Simulation summary

HfGeSiO6 (P2) | SCAN | mean electron effective mass 0.62 m_e
tetragonal TiPbO3 (#99) | PBEsol | hole mass (harmonic mean over directions) 0.582 m_e
LiNbO3-type SnMnO3 | r2SCAN (remark: not the ground state; doubtful: it includes the strain energy of another functional's geometry) | formation energy -1.93 eV/atom
NiFe3Na3O8 (#166) | CHGNet 0.3.0 (machine-learned potential) | elastic constant C11 55.49 GPa | elastic constant C12 135.8 GPa | elastic constant C13 26.28 GPa | elastic constant C33 92.12 GPa | elastic constant C44 18.53 GPa
BiTaP2O10 (#6) | PBEsol | theoretical band gap 0.00 eV
SnZrMg14 (#38) | PBE | density of states within about 0.4 eV of the Fermi level 0.501 states/eV per atom
hcp Zn (P63/mmc) | PET-OMat-S (machine-learned potential) | lowest optical phonon at the zone centre (negative if imaginary) 65.22 cm⁻¹
AlGa5P6 (#156), applied [0001]–[1-100] shear of +4.5% | PBEsol | mean electron effective mass 0.39 m_e
NbTaC2 (#123), (110)-plane biaxial strain: -0.75% | SevenNet-l3i5 (machine-learned potential) | volume 11.2 Å³/atom
SnHfSi2O8 (#119), (110)-plane biaxial strain: -2% | SevenNet-l3i5 (machine-learned potential) | volume 10.8 Å³/atom
FeAlBi2O6 (#38) | RPBE (remark: doubtful: it includes the strain energy of another functional's geometry) | formation energy -1.49 eV/atom
Fe2CoNi (P4/mmm), -2.25% biaxial strain in the (001) plane | r2SCAN | net magnetic moment 2.18 μB/atom
α-WO3 (#129) | PET-MAD-S 1.6 (machine-learned potential) | lowest optical phonon at the zone centre (negative if imaginary) -118.1 cm⁻¹
purple plague (Al2Au), under 8 GPa | PET-OMat-S (machine-learned potential) | volume 17.3 Å³/atom; vs expt.: Al2Au (Fm-3m) at ambient pressure: volume = 18.00 Å³/atom (diffraction)
PbCdSe2 (#99), under 1 GPa | PBEsol | density of states within about 0.2 eV of the Fermi level 0.175 states/eV per atom | mean Fermi velocity 5.488 10⁵ m/s
MoWS4 (P-6m2) | PBE (remark: doubtful: it includes the strain energy of another functional's geometry) | formation energy -0.99 eV/atom